DFT results

## ordered Ge₀.₂₅Sn₀.₆₂₅Si₀.₁₂₅ [Cmm2, No. 35], ε_biax = +3% in the (001) plane
r2SCAN meta-GGA results
softest optical mode frequency at q = 0 (negative if unstable): 45.65 1/cm

## ordered CsAgSe₀.₅Te₀.₅ [P4mm, No. 99], using the Cs₂Na₂SeTe cell parameters
r2SCAN meta-GGA results
remark: without LO-TO splitting
top zone-centre optical mode: 97 1/cm

## PbHgSeTe [Cm]
HISS results
me*: 0.16 m₀

## In₂TlCsCl₄ [P2/m, No. 10]
DD-RSH-CAM results
calculated smallest direct gap: 3.994 eV

## barium nickel trioxide [P6₃mc, No. 186], under uniaxial strain of +1.6% in the [11̄00] direction
r2SCAN meta-GGA results
remark: doubtful
atomic volume: 13 Å3/atom
observed: unstrained BaNiO3 (P63mc): volume 13.20 Å³/atom (diffraction)

## Sc2InAl2N5 [C2/m]
PET-OMat-S (machine-learned potential) results
E_form: -1.1 eV per atom

## CuLi₂RbSe₂ [I4mm, No. 107]
PBEsol+D3 results
atomic volume: 24 Å3/atom

## HgAuCuSiSe₄ [I4̄, No. 82]
r2SCAN+D3(BJ) results
atomic volume: 24 Å3/atom

## GaCd₂NaSe₄ [I4̄2m, No. 121]
r2SCAN meta-GGA results
E_form: -0.9 eV per atom

## Sc2ZnAl [P4/mmm], +1% biaxial strain in the (110) plane
r2SCAN+D3(BJ) results
atomic volume: 19 Å3/atom

## TiMo5 [Cmmm]
r2SCAN+SOC results
atomic volume: 16 Å3/atom

## Al₄BP₅ [R3m, No. 160]
GFN1-xTB (tight binding) results
GH: 38.10 GPa
E_Hill: 98.85 GPa
elastic stiffness constant C11: 131.7 GPa
elastic stiffness constant C12: 61.26 GPa
elastic stiffness constant C13: 45.10 GPa
elastic stiffness constant C33: 165.1 GPa

## Ti2W2C3 [Imm2]
PET-OMat-S (machine-learned potential) results
atomic volume: 11 Å3/atom

## PbCdGeO₄ [Pmc2₁, No. 26], biaxially strained by +1.6% in the (100) plane, cell otherwise fixed
HSEsol+SOC results
remark: doubtful
calculated Eg: 0.3 eV

## ordered In₀.₈Al₀.₂Sb [Imm2, No. 44]
PET-OMAD-S (machine-learned potential) results
E_form: -0.1 eV per atom

## Hg₂MgS₃ [Cc, No. 9]
r2SCAN meta-GGA results
softest optical mode frequency at q = 0 (negative if unstable): 22.23 1/cm

## 2H-vanadium(IV) selenide [P6₃/mmc, No. 194]
rVV10 results
remark: without LO-TO splitting
top zone-centre optical mode: 319 1/cm

## MgCa₂Te₃ [Cmcm, No. 63]
optB88-vdW results
remark: doubtful: it includes the strain energy of another functional's geometry
formation energy referenced to the P63mc phases of MgTe and CaTe: 36.25 meV/atom

## GaCuSiO₄ [Imma, No. 74], using the CuInSiO₄ cell parameters
DFT (PBEsol) results
calculated Eg: 0.0 eV

## Ca6Se3O2 [C2/m]
DFT (PBEsol) results
E_form: -2.0 eV per atom

## ordered In₀.₅Ga₀.₅As₀.₅P₀.₅ [P4̄m2, No. 115], +1.5% axial strain along [001] at fixed cross-section
r2SCAN-L results
total energy per atom referenced to zero strain: 2.315 meV/atom
axial stress under uniaxial loading (tensile positive): 1.685 GPa

## ordered CsO₄I₀.₅Br₀.₅ [I4̄m2, No. 119], biaxially strained by +1.5% in the (001) plane, cell otherwise fixed
DFT (PBEsol) results
total energy per atom referenced to zero strain: 0.990 meV/atom
mean in-plane stress σ∥ (positive = tensile): 0.477 GPa

## lithium niobate-type magnesium titanium trioxide
HSE06 hybrid DFT results
calculated Eg: 5.0 eV
observed: MgTiO3 (R-3): band gap 3.7 eV (298 K)

## cobalt digermanide [Fm3̄m, No. 225]
HSE06 hybrid DFT results
E_form: 0.0 eV per atom

## Pd₂MgCa₂ [Immm, No. 71], ε_biax = +0.8% in the (001) plane
PET-OMAD-S (machine-learned potential) results
softest optical mode frequency at q = 0 (negative if unstable): 91.55 1/cm

## AlNb₂Sb₃ [P4̄m2, No. 115]
MACE-MPA-0 (machine-learned potential) results
E_form: -0.3 eV per atom

## GaPtV₂ [P4/mmm, No. 123]
r2SCAN meta-GGA results
in-plane ρλ product: 6.305 10⁻¹⁶ Ω m²
ρλ figure of merit for c-axis transport: 10.91 10⁻¹⁶ Ω m²

## HgZn3S4 [Cm], at 0.5 GPa
HSE06 hybrid DFT results
remark: without LO-TO splitting
top zone-centre optical mode: 332 1/cm

## rock-salt ScN [Fm-3m], +1.5% uniaxial strain along [111]
SOGGA results
DOS within ~0.2 eV of EF: 0.034 states/eV per atom
total energy per atom referenced to zero strain: 3.024 meV/atom
axial stress under uniaxial loading (tensile positive): 6.052 GPa

## Mg2La2Sb2N [I4/mmm]
DFT (PBEsol) results
elastic stiffness constant C33: 142.8 GPa
elastic stiffness constant C44: 24.69 GPa
ν (Hill average): 0.248
vL (polycrystal): 4.472 km/s
S-wave velocity of the polycrystalline material: 2.588 km/s
Debye temperature ΘD from the average sound velocity: 299.0 K

## Al₂C [P3̄m1, No. 164]
HSE06 hybrid DFT results
calculated Eg: 0.0 eV

## ordered ZnS₀.₂Se₀.₈ [R3m, No. 160]
DFT (PBEsol) results
E_form: -0.7 eV per atom